Computed values

When Ruddlesden-Popper K$_3$Ni$_2$F$_7$ is calculated with r²SCAN+U, the maximum phonon frequency ω$_{max}$ at the Gamma point (no NAC) is 459 cm^-1, the IR intensity ratio I$_{max}$/ΣI is 33 %, the maximum IR mode intensity is 734 km/mol per formula unit, the volume-normalised total infrared band strength is 13.19 km/mol per Å³ and the frequency of the most intense IR-active mode is 448 cm^-1.
When BaAu$_3$Zn$_2$ [P6/mmm, #191] is calculated with DFT (r2SCAN), the maximum phonon frequency ω$_{max}$ at the Gamma point (no NAC) is 185 cm^-1, the min. optical phonon freq. is 42 cm^-1 and the Ba vibrational wavenumber (in phase with its own images) is 77.6 cm^-1.
We ran r²SCAN+U on KMn(CO$_3$)$_2$ [P$\bar{1}$, #2] and found that its maximum phonon frequency ω$_{max}$ at the Gamma point (no NAC) is 1500 cm^-1, its IR intensity ratio I$_{max}$/ΣI is 47 %, its maximum IR mode intensity is 4676 km/mol per formula unit, its volume-normalised total infrared band strength is 80.89 km/mol per Å³ and its frequency of the most intense IR-active mode is 1295 cm^-1.
When Sc2Rh3Au3 [Pmmm] is calculated with DFT (r2SCAN), the maximum phonon frequency ω$_{max}$ at the Gamma point (no NAC) is 224 cm^-1, the min. optical phonon freq. is 85 cm^-1 and the Sc vibrational wavenumber (in phase with its own images) is 199.2 cm^-1.
When Al$_2$CO [Pna2$_1$, #33] is calculated with r²SCAN+rVV10, the maximum phonon frequency ω$_{max}$ at the Gamma point (no NAC) is 862 cm^-1, the absolute Raman efficiency of the dominant line in the 700–1400 cm⁻¹ window is 14.8 10⁻⁹ per cm and steradian, the fraction of the full spectrum's integrated Raman intensity due to the strongest line from 700 to 1400 cm⁻¹ is 2 % and the combined scattering efficiency of all Raman peaks from 700 to 1400 cm⁻¹ (longitudinal optical phonons omitted) is 64.4 10⁻⁹ per cm and steradian.
When TiMoN2 [Pmmn] is calculated with DFT (r2SCAN), the maximum phonon frequency ω$_{max}$ at the Gamma point (no NAC) is 687 cm^-1.
We ran r²SCAN+rVV10 on SrC$_4$O$_4$ [I4/mcm, #140] and found that its maximum phonon frequency ω$_{max}$ at the Gamma point (no NAC) is 1831 cm^-1, its absolute Raman efficiency of the dominant line in the 120–400 cm⁻¹ window is 208.3 10⁻⁹ per cm and steradian, its fraction of the full spectrum's integrated Raman intensity due to the strongest line from 120 to 400 cm⁻¹ is 25 % and its combined scattering efficiency of all Raman peaks from 120 to 400 cm⁻¹ (longitudinal optical phonons omitted) is 532.2 10⁻⁹ per cm and steradian.
When CrSBr [F$\bar{4}$3m, #216] is calculated with DFT (r2SCAN), the maximum phonon frequency ω$_{max}$ at the Gamma point (no NAC) is 352 cm^-1, the IR intensity ratio I$_{max}$/ΣI is 52 %, the maximum IR mode intensity is 268 km/mol per formula unit, the volume-normalised total infrared band strength is 7.55 km/mol per Å³ and the frequency of the most intense IR-active mode is 324 cm^-1. When CrSBr (orthorhombic layered, Pmmn) is measured, the highest zone-centre phonon is 367.5 cm⁻¹ (single crystal, Raman scattering).
We ran DFT (r2SCAN) on beta-SrCN2 [R-3m] and found that its maximum phonon frequency ω$_{max}$ at the Gamma point (no NAC) is 2041 cm^-1, its position of the strongest Raman peak between 700 and 1400 cm⁻¹ is 1305 cm^-1, its absolute Raman efficiency of the dominant line in the 700–1400 cm⁻¹ window is 116.3 10⁻⁹ per cm and steradian, its fraction of the full spectrum's integrated Raman intensity due to the strongest line from 700 to 1400 cm⁻¹ is 21 % and its combined scattering efficiency of all Raman peaks from 700 to 1400 cm⁻¹ (longitudinal optical phonons omitted) is 116.3 10⁻⁹ per cm and steradian.
We ran r²SCAN+rVV10 on Li$_2$CaGeO$_4$ [I$\bar{4}$2m, #121] and found that its maximum phonon frequency ω$_{max}$ at the Gamma point (no NAC) is 725 cm^-1, its frequency of the most intense IR-active mode is 510 cm^-1, its IR intensity ratio I$_{max}$/ΣI is 28 %, its maximum IR mode intensity is 1238 km/mol per formula unit and its volume-normalised total infrared band strength is 50.85 km/mol per Å³.
When TiTaO$_4$ [I4$_1$md, #109] is calculated with r²SCAN+U, the maximum phonon frequency ω$_{max}$ at the Gamma point (no NAC) is 848 cm^-1, the IR intensity ratio I$_{max}$/ΣI is 24 %, the maximum IR mode intensity is 2193 km/mol per formula unit and the volume-normalised total infrared band strength is 134.31 km/mol per Å³.
We ran DFT (r2SCAN) on Tl$_3$Mn$_2$F$_7$ [I4/mmm, #139] and found that its maximum phonon frequency ω$_{max}$ at the Gamma point (no NAC) is 384 cm^-1, its IR intensity ratio I$_{max}$/ΣI is 23 %, its maximum IR mode intensity is 763 km/mol per formula unit and its volume-normalised total infrared band strength is 16.37 km/mol per Å³.